Computed values

## orthorhombic Fe₃Co₅ (space group Pmm2, orthorhombic)
EAM (force field) results
isotropic shear modulus μ (Hill approximation): 64.92 GPa
Hill Young's modulus E_H: 175.1 GPa
Poisson's ratio from the Hill-averaged bulk and shear moduli: 0.348
longitudinal wave velocity of the polycrystalline aggregate: 5.730 km/s
shear sound speed (polycrystalline): 2.763 km/s
elastic-constant Debye temperature T_D: 412.3 K

## SnPbSi6 (space group P-42m)
SevenNet-l3i5 (machine-learned potential) results
isotropic shear modulus μ (Hill approximation): 26.42 GPa
Hill Young's modulus E_H: 68.51 GPa
elastic stiffness constant C11: 89.71 GPa
elastic stiffness constant C12: 44.51 GPa
elastic stiffness constant C13: 39.77 GPa
elastic stiffness constant C33: 79.02 GPa

## tetragonal SrMgSi (space group P4/nmm, tetragonal)
PET-OMAD-S (machine-learned potential) results
isotropic shear modulus μ (Hill approximation): 32.41 GPa
Hill Young's modulus E_H: 77.51 GPa
elastic stiffness constant C11: 93.73 GPa
elastic stiffness constant C12: 10.76 GPa
elastic stiffness constant C13: 25.34 GPa
elastic stiffness constant C33: 72.17 GPa

## rhombohedral C₃Si₇ (space group R3m, rhombohedral)
PET-MAD-S 1.6 (machine-learned potential) results
isotropic shear modulus μ (Hill approximation): 81.46 GPa
Hill Young's modulus E_H: 202.5 GPa
elastic stiffness constant C11: 210.5 GPa
elastic stiffness constant C12: 42.10 GPa
elastic stiffness constant C13: 98.98 GPa
elastic stiffness constant C33: 350.6 GPa

## wurtzite GaP (space group P6₃mc, hexagonal)
r²SCAN+D3(BJ) results
isotropic shear modulus μ (Hill approximation): 55.81 GPa
Hill Young's modulus E_H: 139.6 GPa
elastic stiffness constant C11: 174.7 GPa
elastic stiffness constant C12: 60.69 GPa
elastic stiffness constant C13: 40.93 GPa
experiment: GaP (F-43m): Young's modulus = 140 GPa; GaP (zincblende, F-43m): shear modulus = 58 GPa (isotropic polycrystal average)

## monoclinic CoCu (space group C2/m, monoclinic), ordered, space group C2/m
PET-OMat-S (machine-learned potential) results
isotropic shear modulus μ (Hill approximation): 68.09 GPa
Hill Young's modulus E_H: 179.8 GPa
highest Gamma-point phonon wavenumber of the calculated cell: 272.7 cm-1
E − E(Cm ordering): -0.015 meV per atom
Poisson's ratio from the Hill-averaged bulk and shear moduli: 0.320
longitudinal wave velocity of the polycrystalline aggregate: 5.358 km/s

## triclinic Nb₄AsP₃ (space group P1, triclinic)
PET-MAD-S 1.6 (machine-learned potential) results
isotropic shear modulus μ (Hill approximation): 96.31 GPa
Hill Young's modulus E_H: 242.1 GPa
highest Gamma-point phonon wavenumber of the calculated cell: 385.3 cm-1
E − E(C2 ordering): -3.572 meV per atom

## cubic ScN
r2SCAN results
isotropic shear modulus μ (Hill approximation): 169.5 GPa
Hill Young's modulus E_H: 402.4 GPa
elastic stiffness constant C11: 420.0 GPa
elastic stiffness constant C12: 111.3 GPa
elastic stiffness constant C44: 180.4 GPa

## SnZr2O6 (space group C2)
PBEsol results
isotropic shear modulus μ (Hill approximation): 7.49 GPa
Hill Young's modulus E_H: 13.73 GPa
Poisson's ratio from the Hill-averaged bulk and shear moduli: -0.083
longitudinal wave velocity of the polycrystalline aggregate: 2.120 km/s
shear sound speed (polycrystalline): 1.555 km/s

## delta-NbN
PET-OMat-S (machine-learned potential) results
isotropic shear modulus μ (Hill approximation): 69.31 GPa
Hill Young's modulus E_H: 191.5 GPa
elastic stiffness constant C11: 546.9 GPa
elastic stiffness constant C12: 130.0 GPa
elastic stiffness constant C44: 25.82 GPa
experiment: shear modulus = 165 GPa (Voigt average of elastic constants measured by neutron scattering), Young's modulus = 400 GPa (sound velocity), C11 = 608 GPa (295 K, neutron scattering), C12 = 134 GPa (295 K, neutron scattering), C44 = 117 GPa (295 K, neutron scattering)

## Pb2AlNbO6 (space group P4/mmm)
MACE-MPA-0 (machine-learned potential) results
isotropic shear modulus μ (Hill approximation): 91.26 GPa
Hill Young's modulus E_H: 231.4 GPa
elastic stiffness constant C11: 293.7 GPa
elastic stiffness constant C12: 104.6 GPa
elastic stiffness constant C13: 113.7 GPa
elastic stiffness constant C33: 247.9 GPa

## cubic Ta₆AuPd (space group Pm3̄, cubic)
EAM (force field) results
isotropic shear modulus μ (Hill approximation): 48.85 GPa
Hill Young's modulus E_H: 134.2 GPa
elastic stiffness constant C11: 294.1 GPa
elastic stiffness constant C12: 118.8 GPa
elastic stiffness constant C44: 32.33 GPa